DFT results

K3NiFeO4 (Cmcm) by PBE+U -> magnetic moment 0.0 μB/atom
HfZrSe4 (P-4m2) by GW (G₀W₀@LDA) -> computed band gap 0.5 eV
aluminum phosphate tridymite (P63mc), -1.2% biaxial strain in the (0001) plane by DFT (PBE) (remark: doubtful) -> hole effective mass (harmonic mean over directions) 1.671 mₑ
Au3Ag3Sn2 (Pm), +3% shear strain between [001] and [010] by DFT (PBEsol) -> avg. NN distance rNN 2.855 Å, shortest Sn–neighbor distance in the first coordination shell 2.902 Å, largest Sn–ligand distance in the first coordination shell 3.092 Å
niobium nitride (NbN) (Fm-3m) by r2SCAN meta-GGA -> incompressibility 325 GPa [experimental value: bulk modulus 348 GPa]
NaLi2H3 (P-3m1), -1% uniaxial strain along [11-20] by MACE-MPA-0 (machine-learned potential) -> V/N 10 Å³ per atom
tantalum (Ta) (Im-3m) by DFT-LDA -> a-axis length 3.261 Å, D_calc 17.33 g cm⁻³, avg. NN distance rNN 2.824 Å [experimental value: a = 3.3 Å (cubic), density 16.6 g/cm³ (bulk)]
MgZnAl4O8 (F-43m), at 5 GPa by CHGNet 0.3.0 (machine-learned potential) -> V/N 9 Å³ per atom
Sr2HfTiO6 (P4/mmm), +4.5% biaxial strain in the (110) plane by DFT (PBEsol) -> relative change in the (110) interplanar spacing -1.949 %
FeNi2ReO6 (R3) by PBE+U -> maximum site-projected spin moment 4.160 μB
MnFe3Sb8O16 (C222) by PBE+U -> V/N 17 Å³ per atom
Sn3S2Se4 (R3), at 1.5 GPa by PBE+D3(BJ) (remark: doubtful) -> static dielectric constant ε0 21